Calculated properties

rutile CrO2 (P42/mnm) by vdW-DF3-opt2 => a 4.412 Å, length of lattice vector c 2.906 Å [measured: a = 4.42, c = 2.916 Å (powder XRD)]
hexagonal FeGe by r2SCAN meta-GGA => cell volume per atom 15 Å³/atom [measured: FeGe (P213): volume = 12.89 Å³/atom (diffraction)]
NbBr5 (niobium bromide) (P-1) by revPBE+D3 => a 6.428 Å, cell length b 7.029 Å, length of lattice vector c 9.569 Å, angle between the b and c axes 108.98 °, ∠(a, c) 90.86 °, interaxial angle gamma 116.07 °
CeRhAs (cerium rhodium arsenide) (Pnma) by r2SCAN meta-GGA => cell volume per atom 20 Å³/atom [measured: volume = 19.92 Å³/atom (diffraction)]
K3SmAs2S8 (C2/c) by r2SCANh => cell volume per atom 28 Å³/atom [measured: volume = 27.49 Å³/atom (220 K, diffraction)]
BaH2 (Pnma) by r2SCAN0 => cell volume per atom 19 Å³/atom [measured: volume = 18.54 Å³/atom (diffraction)]
tetragonal CsAuCl3 perovskite (I4/mmm), r2SCAN+rVV10 optimized structure by G0W0@PBE => calculated minimum direct band gap 1.15 eV
TiFe (Pm-3m) by r2SCAN meta-GGA => polycrystalline shear modulus G 118 GPa, effective isotropic Young modulus Y 296 GPa, ν_iso 0.260, elastic stiffness constant C12 95.8 GPa, elastic stiffness constant C13 95.8 GPa, elastic stiffness constant C44 93.4 GPa [measured: C12 = 86 GPa (B2 (CsCl type), ultrasonic resonance and velocity), C44 = 74.9 GPa (B2 (CsCl type), ultrasonic resonance and velocity)]